Computed values

When Ti3Mn2Pd [P4/mmm] (on the lattice of Hf3Mn2Pd) is calculated with GGA-PBEsol, the density of states within about 0.2 eV of the Fermi level is 0.584 states/eV per atom.

When MoNbTiN3 [Cm, No. 8] is calculated with BLYP, the density of states within about 0.2 eV of the Fermi level is 0.200 states/eV per atom.

We ran optB86b-vdW on CrNb6 [C2/m, No. 12] (-1% uniaxial strain along [100]) and found that its density of states within about 0.2 eV of the Fermi level is 1.257 states/eV per atom.

When vulcanite copper(II) telluride [Pmmn, No. 59] is calculated with LAK (remark: doubtful), the density of states within about 0.2 eV of the Fermi level is 0.319 states/eV per atom.

When Zr2NiAs4 [P-4m2] is calculated with r²SCAN, the density of states within about 0.2 eV of the Fermi level is 0.297 states/eV per atom.

When GaPd2SrP [I4mm, No. 107] is calculated with r2SCAN-L, the density of states within about 0.2 eV of the Fermi level is 0.567 states/eV per atom.

We ran AM05 on BaPd3Ga2 [P6/mmm] and found that its density of states within about 0.2 eV of the Fermi level is 0.246 states/eV per atom.

We ran GGA-PBEsol on PdTa2 [P4/nmm, No. 129] and found that its density of states within about 0.2 eV of the Fermi level is 0.806 states/eV per atom.

When ordered ZrW0.5Mo1.5 [R-3m, No. 166] is calculated with DFT-LDA, the density of states within about 0.2 eV of the Fermi level is 0.543 states/eV per atom.

We ran r2SCAN+rVV10 on TiRhZn [P4mm] and found that its density of states within about 0.2 eV of the Fermi level is 0.482 states/eV per atom.

We ran HSE12s+SOC on CuHfSc2 [P4/mmm, No. 123] (+1% uniaxial strain along [001], other dimensions held) and found that its density of states within about 0.2 eV of the Fermi level is 0.923 states/eV per atom, its mean Fermi velocity is 2.761 10⁵ m/s, its energy relative to the unstrained cell is 0.985 meV/atom and its uniaxial stress, positive in tension is 1.349 GPa.

We ran rev-vdW-DF2 on ZrRu2N [Cmmm, No. 65] and found that its density of states within about 0.2 eV of the Fermi level is 0.662 states/eV per atom.

When ZrNbN2 [Pmma] is calculated with GGA-PBEsol, the density of states within about 0.2 eV of the Fermi level is 0.441 states/eV per atom, the shear modulus (Hill average) is 163.6 GPa, the Young's modulus (Hill average) is 414.8 GPa, the Poisson's ratio (Hill average) is 0.268, the longitudinal speed of sound in a polycrystal is 8.055 km/s and the transverse speed of sound in a polycrystal is 4.537 km/s.

We ran r²SCAN on L10 FePt [P4/mmm] (+3% uniaxial strain along [100]) and found that its density of states within about 0.2 eV of the Fermi level is 0.658 states/eV per atom, its mean Fermi velocity is 4.886 10⁵ m/s, its spin polarisation near the Fermi level is -62.21 %, its largest spin moment on one atom is 3.328 μB and its uniaxial stress, positive in tension is 6.912 GPa. Measurements on FePt (P4/mmm) find an ordered moment of 2.8 μB (for Fe, by neutron diffraction, on a bulk sample).

When ordered In0.25Ga0.75P0.5Sb0.5 [P3m1, No. 156] (+1.5% biaxial strain in the (0001) plane) is calculated with optB88-vdW, the density of states within about 0.2 eV of the Fermi level is 0.051 states/eV per atom.

When SnZn2SrSi [I4mm, No. 107] (on the lattice of SrZn2GaSi) is calculated with LAK, the density of states within about 0.2 eV of the Fermi level is 0.204 states/eV per atom.